Calculated properties

CsInO2 in P6_3/mmc was studied in HSE, where its calculated maximum gap around the Fermi energy equals 3.614 eV and its calculated energy gap between occupied and unoccupied states equals 3.614 eV. Within GGA-PBEsol, AlIn3P4 in P-43m is found to have a bulk modulus of 72 GPa. Within HSE, Janus SnSSe is found to have a calculated electronic band gap of 1.44 eV. In experiments on SnSSe (alloy, P-3m1), the band gap is 1.59 eV (nanostructure, diffuse reflectance). The (11-20) surface of GaAlNAs in P3m1 (3.6 Å film) was studied in r²SCAN, where its calculated minimum direct band gap equals 2.736 eV. Within DFT-LDA, a neutral Nb-site vacancy in Ta2NbC3 in P-3m1 (24-atom host supercell) is found to have a density of states N(E) averaged over approximately E_F ± 0.4 eV of 0.283 states/eV per atom. Within GGA-PBEsol, YAuGe(11-20) in P6_3mc (8.8-Å-thick slab) is found to have a nearest-neighbor distance averaged over all atoms of 2.665 angstrom, a vertical distance between the film's topmost and bottommost nuclei of 6.977 angstrom and a shortest interatomic distance of 2.583 angstrom. Ti2CN(11-20) in R-3m (4.5-Å-thick slab) was studied in WC (remark: doubtful: it includes the strain energy of another functional's geometry), where its specific surface energy equals 3.74 J/m². A neutral Si-site vacancy (site 3 of 3) in Ge2Si5C in Pmm2 (supercell size: 32 atoms, reference: pure elements) was studied in GGA-PBEsol, where its defect formation enthalpy ΔH_f equals 2.32 eV. Within r²SCAN, InAl2GaO6 in R3 is found to have a ΔE_f of -2.57 eV atom⁻¹. InP(110) (16.6-Å-thick slab) was studied in GGA-PBEsol, where its calculated minimum direct band gap equals 0.966 eV. Experiment gives bulk InP (sphalerite, F-43m) a band gap of 1.35 eV (at Γ). 2H-WTe2 in P6_3/mmc was studied in GLLB-SC, where its calculated minimum direct band gap equals 1.313 eV. Within r²SCAN, an isolated sheet of Ta2MoO8 is found to have a ΔE_f of -2.48 eV atom⁻¹. Within DFT-LDA, TiGeSi(110) in F222 (4.2-Å-thick slab) (remark: doubtful: it includes the strain energy of another functional's geometry) is found to have a specific surface energy of 2.00 J/m². Within HSE06@PBE, rutile GeO2(100) in P4_2/mnm (11.2-Å-thick slab) is found to have a calculated minimum direct band gap of 3.443 eV. In the lab, bulk GeO2 (rutile, P42/mnm) shows a band gap of 4.68 eV (10 K, optical absorption). Within GGA-PBEsol, CrSi2-type NbGe2 is found to have an average volume per atom of 15.8 Å3/atom. The (11-20) surface of TiWCN in P3m1 (4.3 Å film) was studied in GGA-PBEsol, where its density of states N(E) averaged over approximately E_F ± 0.2 eV equals 0.607 states/eV per atom.